NiIrY<sub>2</sub> (#225) by WC -> calculated VBM–CBM gap 0.00 eV
Mn2Ge, (10-10) film, about 14 Å thick, with Ni for the outermost Mn by BEEF-vdW -> calculated VBM–CBM gap 0.00 eV
CuNi<sub>2</sub>Co (#139) by DFT (LDA) -> calculated VBM–CBM gap 0.00 eV
Ru<sub>6</sub>Ta<sub>5</sub>Zr (#10), (0 0 1) surface plane, d<sub>slab</sub> = 13.6 Å by DFT-HSE06 -> calculated VBM–CBM gap 0.00 eV
AlNi<sub>4</sub>Y<sub>2</sub>Ge<sub>3</sub> (#115) by r2SCAN+rVV10 -> calculated VBM–CBM gap 0.00 eV
CaMoO4 (P4/nbm) by DFT-HSE06 -> calculated VBM–CBM gap 4.54 eV; vs experiment: CaMoO4 (tetragonal scheelite, I41/a): band gap 4.5 eV (single crystal, optical absorption)
AuRbSe (#63) by r2SCAN+D3(BJ)+SOC -> calculated VBM–CBM gap 2.04 eV
Ga<sub>2</sub>Co<sub>5</sub>Mn (#139) by DFT-HSE06 -> calculated VBM–CBM gap 0.00 eV